Computed values

r2SCAN+D3(BJ)-ATM gives Sc2InAlO6 (scandium indium aluminum oxide) (space group R3, no. 146) a harmonic mean of the directional hole effective masses of 1.672 m_e. PET-OMat-S (machine-learned potential) predicts that RuNi3N (ruthenium nickel nitride) (space group C2/m, no. 12) has a modulus of rigidity (Hill average) of 60.51 GPa and a VRH Young's modulus of 165.6 GPa. LDA predicts that VNbO4 (vanadium niobium oxide) (space group P-4m2, no. 115) has a net spin moment of 0.33 μB/atom. PBE+D3(BJ) gives ZrSSe (space group P3m1) (+2.4% uniaxial strain along [11-20], other dimensions held) an average nearest-neighbor distance of 2.597 Å, a shortest Zr nearest-neighbour distance of 2.553 Å and a d_max from Zr to its first coordination shell of 2.710 Å. LAK predicts that pyrophanite (manganese titanate) has a mean atomic volume of 11.1 A^3/atom. In the lab, it shows a volume of 10.89 Å³/atom (diffraction). PBE+U gives NaTlNiO2 (sodium thallium nickel oxide) (space group P21/c, no. 14) a max. atomic spin moment ms of 1.750 Bohr magnetons. LDA gives Al2CS (space group P3m1, no. 156) a CBM effective mass of 0.37 m_e. LDA predicts that WTaSe3Te (space group P3m1, no. 156) (-1.6% uniaxial strain along [11-20]) has a D(E) averaged from about 0.2 eV below to about 0.2 eV above EF of 0.674 states/eV per atom, a strain energy Es of 2.329 meV per atom and a σ (uniaxial, tension positive) of -1.722 GPa. PBE+D3(BJ) gives SnPt3Se8 (tin platinum selenide) (space group C2/m, no. 12) a unit cell dimension a of 21.25 Å, a b-axis lattice constant of 3.800 Å, a lattice constant c of 6.575 Å, a density ρ of 8.773 g/cm^3, an average nearest-neighbor distance of 2.547 Å and a conventional-cell β of 107.7 deg. GGA-PBE predicts that Tb2Co21C6 (terbium cobalt carbide) (space group Fm-3m, no. 225) has a heat of formation of 0.07 eV atom⁻¹. PET-MAD-S 1.6 (machine-learned potential) gives In5Ga3 intermetallic (space group Pmmm, no. 47) (+6.75% shear strain between [001] and [010]) a strain energy Es of 1.933 meV per atom and a τ_shear of 0.401 GPa. HSE06@PBE gives α-Ga2O3 (space group R-3c) (+1.5% biaxial strain in the (0001) plane) a computed band gap of 4.12 eV. Experimentally, unstrained Ga2O3 (α, corundum, R-3c) has a band gap of 5.1 eV. GGA-PBEsol gives K2AuAs (space group Cmcm) (+2% biaxial strain in the (001) plane) (remark: doubtful) a static dielectric constant ε0 of 14.0. MACE-MPA-0 (machine-learned potential) gives TiTaC2 (titanium tantalum carbide) (space group P4/mmm, no. 123) (remark: without LO-TO splitting) a highest-frequency Γ mode without LO–TO splitting of 588 cm-1. PBEsol+D3 gives In2PSb (space group R3m, no. 160) a D(E) averaged from about 0.2 eV below to about 0.2 eV above EF of 0.054 states/eV per atom. r²SCAN predicts that palladium (space group Fm-3m, no. 225) (-3% biaxial strain in the (110) plane) has a mean atomic volume of 14.7 A^3/atom. Experimentally, unstrained Pd (Fm-3m) has a volume of 14.75 Å³/atom (diffraction). r²SCAN predicts that Pt4GeSi3 (space group Pmc21, no. 26) (+1% uniaxial strain along [010]) has a d_max from Ge to its first coordination shell of 2.936 Å and a mean transverse strain ε_trans of -0.337 %. LDA gives Pb2CdCl6 (space group I4/mmm) a computed band gap of 2.01 eV. rSCAN predicts that AuCu3-type YIn3 (space group Pm-3m) has a D(E) averaged from about 0.2 eV below to about 0.2 eV above EF of 0.450 states/eV per atom. GGA-PBE predicts that TiCo6Ge6 (space group P6/mmm) has a net spin moment of 0.00 μB/atom. PBE+U gives tetragonal perovskite lead titanate a modulus of rigidity (Hill average) of 38.94 GPa, a VRH Young's modulus of 97.38 GPa, a C11 of 179.4 GPa, a C12 of 83.11 GPa and a C13 of 49.89 GPa. In experiments on it, the Young's modulus is 81 GPa (298 K), the C11 is 237 GPa (tetragonal), the C12 is 101 GPa (Brillouin scattering) and the C13 is 70 GPa (tetragonal). GFN1-xTB (tight binding) predicts that In5P3As2 (space group Cm, no. 8) has a mean atomic volume of 27.1 A^3/atom. AM05 gives Ba2Ge2Se3Te3 (space group Cm) a D(E) averaged from about 0.2 eV below to about 0.2 eV above EF of 0.347 states/eV per atom. HSE06@PBE gives an ultrathin sheet of antimony trisulfide (+4.8% uniaxial strain along a shortest lattice vector) a computed min. direct gap of 1.298 eV. optB88-vdW gives MgLa6In (space group P4/mmm) a D(E) averaged from about 0.2 eV below to about 0.2 eV above EF of 1.314 states/eV per atom. GGA-PBE gives NiCu intermetallic (space group P-6m2, no. 187) (remark: doubtful) a D(E) averaged from about 0.2 eV below to about 0.2 eV above EF of 1.246 states/eV per atom. MACE-MPA-0 (machine-learned potential) predicts that CSiO4 (space group P321, no. 150) (remark: without LO-TO splitting) has a highest-frequency Γ mode without LO–TO splitting of 1308 cm-1. SevenNet-l3i5 (machine-learned potential) gives Fe5B2Si (space group I4/mcm) a heat of formation of -0.43 eV atom⁻¹. PBE+D3 predicts that Sn3Si (tin silicide) (space group P3m1, no. 156) (-3% biaxial strain in the (0001) plane, other dimensions held) has a strain energy Es of 21.04 meV per atom and an average of the two in-plane principal stresses (tension taken as positive) of -3.698 GPa. GGA-PBE predicts that Ge4Si3C (space group Pm, no. 6) has a mean atomic volume of 19.2 A^3/atom. GGA-PBEsol gives MgZn2O3 (magnesium zinc oxide) (space group C2/m, no. 12) (C2/m order with 44% unlike pairs) a heat of formation of -1.83 eV atom⁻¹. GGA-PBE gives heazlewoodite (nickel subsulfide) (+3% biaxial strain in the (0001) plane) an out-of-plane strain normal to (0001) of -1.814 %.